vdW-DF-cx predicts that perovskite SmScO$_3$ has an a-axis length of 5.760 Å, a length of lattice vector b of 7.930 Å and a lattice constant c of 5.495 Å. When it is measured, a = 5.759, b = 7.963, c = 5.528 Å (orthorhombic perovskite, Pnma setting, powder X-ray diffraction, on the paper's own axes).

r2SCAN+D4 gives Ge-I a static k value of 17.0. In experiments on Ge (Fd-3m), the static permittivity is 15.8 (300 K).

PET-OMATPES (a learned potential that was trained on r2SCAN), at its own relaxed structure and not DFT's gives rock-salt CeN a mean atomic volume of 16.0 A^3/atom. Experiment gives it a volume of 15.73 Å³/atom (diffraction).

vdW-DF3-opt2 gives ilmenite-type CoTiO$_3$ (remark: the same as without the splitting, since it is a metal in vdW-DF3-opt2) a highest Γ phonon frequency (with NAC) of 646 cm^-1.